Simulation summary

1. Li2NiAlO4 (C2/m), biaxially strained by +1.5% in the (001) plane: PET-OMat-S (machine-learned potential) average volume per atom 9 A^3/atom
2. ordered Hf0.25Zr0.75O2 (C222): DFT (r2SCAN) average volume per atom 14 A^3/atom
3. 1T-PtSe2: rev-vdW-DF2 average volume per atom 21 A^3/atom [experiment: volume = 20.18 Å³/atom (diffraction)]
4. SnSi5C6 (P3m1), [0001] axis strained uniaxially by +3%: DFT (PBEsol) average volume per atom 11 A^3/atom
5. ordered Mg0.5Zn0.5O (R3m), under 8 GPa pressure: DFT (PBEsol) average volume per atom 11 A^3/atom
6. Zr2TiPdSi4 (Pm), [001] axis strained uniaxially by +1.5%: DFT (PBEsol) average volume per atom 16 A^3/atom
7. Nb2VN3 (P-3m1), at 1.5 GPa: SevenNet-0 (machine-learned potential) average volume per atom 10 A^3/atom
8. Nb (Im-3m): CHGNet 0.3.0 (machine-learned potential) average volume per atom 18 A^3/atom [experiment: volume = 17.98 Å³/atom (diffraction)]
9. Ba3Zr2S7 (I4/mmm): MACE-MPA-0 (machine-learned potential) average volume per atom 27 A^3/atom [experiment: volume = 26.55 Å³/atom (295 K, diffraction)]
10. In2GaAlO6 (R3), +1.5% biaxial strain in the (11-20) plane: SevenNet-l3i5 (machine-learned potential) average volume per atom 11 A^3/atom
11. AgSbBr4 (P2/m), under 1 GPa pressure: PBEsol+D3(BJ) average volume per atom 28 A^3/atom
12. NbSn2S6 (P-3m1), under 4 GPa pressure: r2SCAN+rVV10 average volume per atom 20 A^3/atom